When Sr2SnSe3 (space group P-3m1) is calculated with PBEsol, the cell length a is 4.339 Å, the lattice constant c is 10.66 Å, the D_calc is 5.073 g cm⁻³ and the mean nearest-neighbour distance is 3.062 Å.
When Na2LiTlI4 (space group Cmmm) is calculated with r2SCAN, the cell length a is 9.342 Å, the lattice parameter b is 13.05 Å, the lattice constant c is 4.542 Å, the D_calc is 4.588 g cm⁻³, the mean nearest-neighbour distance is 3.167 Å and the shortest Tl–neighbor distance in the first coordination shell is 3.450 Å.
When YRhInAl4 (space group P4/mmm, tetragonal) is calculated with r2SCAN, the cell length a is 4.346 Å, the lattice constant c is 6.977 Å, the D_calc is 5.224 g cm⁻³ and the mean nearest-neighbour distance is 2.693 Å.
When ZnGaAlS2O2 (space group C2, monoclinic) is calculated with HSE06, the cell length a is 6.767 Å, the lattice parameter b is 9.302 Å, the lattice constant c is 4.891 Å, the D_calc is 3.689 g cm⁻³, the mean nearest-neighbour distance is 1.962 Å and the β angle of the conventional unit cell is 131.0 degrees.
We ran r2SCAN on Ga3AlPAs3 (space group P3m1, trigonal) and found that its cell length a is 3.958 Å, its lattice constant c is 13.06 Å, its D_calc is 4.610 g cm⁻³ and its mean nearest-neighbour distance is 2.417 Å.
We ran r²SCAN+D3(BJ) on Cu2TeBr6 (space group R-3) and found that its cell length a is 6.775 Å, its lattice constant c is 19.01 Å, its D_calc is 4.840 g cm⁻³, its mean nearest-neighbour distance is 2.385 Å and its average nearest-neighbor distance for bromine atoms is 2.339 Å.
We ran r2SCAN on Be3Zn3S5Se (space group P3m1, trigonal) and found that its cell length a is 3.657 Å, its lattice constant c is 18.11 Å, its D_calc is 3.661 g cm⁻³, its mean nearest-neighbour distance is 2.200 Å, its shortest Zn–neighbor distance in the first coordination shell is 2.288 Å and its maximum distance from Zn to its first-shell neighbors is 2.363 Å.
We ran r2SCAN on yttrium scandate (space group Imma, orthorhombic) (at 15 GPa) and found that its cell length a is 5.435 Å, its lattice parameter b is 7.819 Å, its lattice constant c is 5.444 Å, its D_calc is 5.222 g cm⁻³, its mean nearest-neighbour distance is 2.056 Å and its shortest Sc–neighbor distance in the first coordination shell is 2.012 Å. In the lab, YScO3 (perovskite, Pnma) at ambient pressure shows a density of 4.931 g/cm³ (from unit-cell volume).
We ran r2SCAN on Rb3Sc2AlSb3H3 (space group R3, rhombohedral) and found that its cell length a is 8.093 Å, its lattice constant c is 18.98 Å, its D_calc is 3.432 g cm⁻³ and its mean nearest-neighbour distance is 2.296 Å.
When Au6LiAgZn4 (space group I4/mmm, tetragonal) is calculated with r2SCAN (remark: doubtful: the k-mesh, or the interpolation on it, may be too coarse), the cell length a is 4.377 Å and the lattice constant c is 19.97 Å.
When SrCa2As2 (space group P-3m1, trigonal) (-1.2% biaxial strain in the (0001) plane) is calculated with r2SCAN, the cell length a is 4.753 Å, the lattice constant c is 7.733 Å, the D_calc is 3.487 g cm⁻³, the mean nearest-neighbour distance is 2.968 Å, the shortest Ca–neighbor distance in the first coordination shell is 2.878 Å and the maximum distance from Ca to its first-shell neighbors is 3.098 Å.
We ran r2SCAN on ordered Sc0.5Al0.5N (space group R-3m, rhombohedral) (at 2.5 GPa) and found that its cell length a is 3.029 Å, its lattice constant c is 14.72 Å, its D_calc is 4.256 g cm⁻³, its mean nearest-neighbour distance is 2.108 Å, its shortest N–neighbor distance in the first coordination shell is 2.078 Å and its maximum distance from N to its first-shell neighbors is 2.198 Å.
When Sb4O2S2TeSe (space group Cm, monoclinic) (-1% uniaxial strain along [010]) is calculated with r²SCAN+D3(BJ), the cell length a is 11.54 Å, the lattice parameter b is 4.060 Å, the lattice constant c is 10.43 Å, the D_calc is 5.532 g cm⁻³, the mean nearest-neighbour distance is 2.332 Å and the shortest S–neighbor distance in the first coordination shell is 2.430 Å.
When Sb2Se2S (space group C2/m, monoclinic) is calculated with r²SCAN+D3(BJ), the cell length a is 6.892 Å, the lattice parameter b is 3.978 Å, the lattice constant c is 9.794 Å, the D_calc is 5.515 g cm⁻³, the mean nearest-neighbour distance is 2.799 Å and the average distance from S to its 6 nearest neighbors is 2.892 Å.
When HfTa3Si2 (space group Fmm2) is calculated with r2SCAN, the cell length a is 5.089 Å, the lattice parameter b is 8.888 Å, the lattice constant c is 8.767 Å, the D_calc is 13.02 g cm⁻³, the mean nearest-neighbour distance is 2.623 Å and the average distance from Hf to its 15 nearest neighbors is 3.049 Å.
When LaZrSi (space group P4/nmm, tetragonal) is calculated with r2SCAN, the cell length a is 4.320 Å, the lattice constant c is 8.081 Å, the D_calc is 5.687 g cm⁻³ and the mean nearest-neighbour distance is 2.971 Å.
We ran r2SCAN on Au2HgSiS3Te (space group Cm, monoclinic) (+2.25% biaxial strain in the (001) plane) and found that its cell length a is 9.320 Å, its lattice parameter b is 7.897 Å, its lattice constant c is 7.135 Å, its D_calc is 6.821 g cm⁻³, its mean nearest-neighbour distance is 2.312 Å and its shortest Te–neighbor distance in the first coordination shell is 2.561 Å.
When ordered InAs0.75Sb0.25 (space group P-4m2, tetragonal) is calculated with r2SCAN, the cell length a is 4.404 Å, the lattice constant c is 12.43 Å, the D_calc is 5.550 g cm⁻³ and the mean nearest-neighbour distance is 2.679 Å.
We ran r2SCAN on Bi2In2S5O (space group P1, triclinic) and found that its cell length a is 6.466 Å, its lattice parameter b is 6.641 Å, its lattice constant c is 6.862 Å, its D_calc is 5.843 g cm⁻³, its mean nearest-neighbour distance is 2.382 Å and its shortest O–neighbor distance in the first coordination shell is 2.116 Å.
When silver aluminium sulfide (space group P3m1, trigonal) is calculated with PBEsol, the cell length a is 3.495 Å, the lattice constant c is 6.753 Å, the D_calc is 4.625 g cm⁻³, the mean nearest-neighbour distance is 2.397 Å, the shortest Ag–neighbor distance in the first coordination shell is 2.389 Å and the maximum distance from Ag to its first-shell neighbors is 2.647 Å. Measurements on it find a = 3.5, c = 6.84 Å (diffraction). Measurements on AgAlS2 (chalcopyrite, I-42d) find a density of 3.94 g/cm³.
When GaAl3PAs3 (space group Amm2) (+3% biaxial strain in the (001) plane) is calculated with r2SCAN, the cell length a is 4.096 Å, the lattice parameter b is 8.190 Å, the lattice constant c is 10.92 Å, the D_calc is 3.686 g cm⁻³, the mean nearest-neighbour distance is 2.441 Å and the shortest As–neighbor distance in the first coordination shell is 2.462 Å.
We ran r2SCAN on AgAuAl2O4 (space group P-6m2, hexagonal) (+1% uniaxial strain along [0001]) and found that its cell length a is 2.884 Å, its lattice constant c is 12.37 Å, its D_calc is 7.882 g cm⁻³, its mean nearest-neighbour distance is 1.973 Å, its shortest Ag–neighbor distance in the first coordination shell is 2.130 Å and its maximum distance from Ag to its first-shell neighbors is 2.130 Å.
We ran r2SCAN on Zr2MoAu (space group P4/mmm) and found that its cell length a is 3.415 Å, its lattice constant c is 6.582 Å, its D_calc is 10.28 g cm⁻³, its mean nearest-neighbour distance is 2.897 Å, its shortest Zr–neighbor distance in the first coordination shell is 2.870 Å and its maximum distance from Zr to its first-shell neighbors is 3.481 Å.
When AuCuIn4 (space group P4/mmm, tetragonal) is calculated with r2SCAN, the cell length a is 4.522 Å, the lattice constant c is 6.507 Å, the D_calc is 8.981 g cm⁻³, the mean nearest-neighbour distance is 2.756 Å and the average distance from Cu to its 8 nearest neighbors is 2.741 Å.
We ran r2SCAN on CaBi2O4 (space group C2/m, monoclinic) and found that its cell length a is 11.24 Å, its lattice parameter b is 3.519 Å, its lattice constant c is 6.653 Å, its D_calc is 7.148 g cm⁻³, its mean nearest-neighbour distance is 2.187 Å and its β angle of the conventional unit cell is 112.8 degrees.
When cobalt monosilicide (space group Pnma, orthorhombic) (-2.4% biaxial strain in the (001) plane) is calculated with r2SCAN, the cell length a is 5.124 Å, the lattice parameter b is 2.824 Å, the lattice constant c is 6.101 Å, the D_calc is 6.548 g cm⁻³, the mean nearest-neighbour distance is 2.247 Å and the shortest Co–neighbor distance in the first coordination shell is 2.247 Å. Measurements on unstrained CoSi (B20, P213) find a density of 6.5 g/cm³.
We ran r2SCAN on MgLa2Y (space group P4mm, tetragonal) and found that its cell length a is 3.779 Å, its lattice constant c is 9.191 Å, its D_calc is 4.947 g cm⁻³, its mean nearest-neighbour distance is 3.426 Å, its shortest Y–neighbor distance in the first coordination shell is 3.292 Å and its maximum distance from Y to its first-shell neighbors is 3.779 Å.
When ordered Mg0.25Cd0.75Te (space group Pmm2, orthorhombic) is calculated with r2SCAN, the cell length a is 4.629 Å, the lattice parameter b is 9.243 Å, the lattice constant c is 6.521 Å, the D_calc is 5.189 g cm⁻³ and the mean nearest-neighbour distance is 2.818 Å.
We ran r2SCAN on barium indate (space group I-42m, tetragonal) and found that its cell length a is 5.811 Å, its lattice constant c is 9.267 Å, its D_calc is 6.202 g cm⁻³ and its mean nearest-neighbour distance is 2.187 Å.
We ran r2SCAN on GaAl2P2As (space group P3m1, trigonal) (+2% uniaxial strain along [11-20]) and found that its cell length a is 3.915 Å, its lattice constant c is 9.550 Å, its D_calc is 3.370 g cm⁻³, its mean nearest-neighbour distance is 2.380 Å, its shortest Ga–neighbor distance in the first coordination shell is 2.386 Å and its maximum distance from Ga to its first-shell neighbors is 2.452 Å.
We ran r2SCAN on HgGa4P4Te (space group R3m, rhombohedral) (-1.2% biaxial strain in the (0001) plane) and found that its cell length a is 3.897 Å, its lattice constant c is 50.66 Å, its D_calc is 5.465 g cm⁻³, its mean nearest-neighbour distance is 2.400 Å, its shortest Ga–neighbor distance in the first coordination shell is 2.367 Å and its maximum distance from Ga to its first-shell neighbors is 2.613 Å.
When ScCu2GaO4 (space group P-3m1, trigonal) (at 8 GPa) is calculated with r2SCAN, the cell length a is 3.033 Å, the lattice constant c is 11.38 Å, the D_calc is 5.597 g cm⁻³, the mean nearest-neighbour distance is 1.871 Å, the shortest O–neighbor distance in the first coordination shell is 1.812 Å and the maximum distance from O to its first-shell neighbors is 2.001 Å.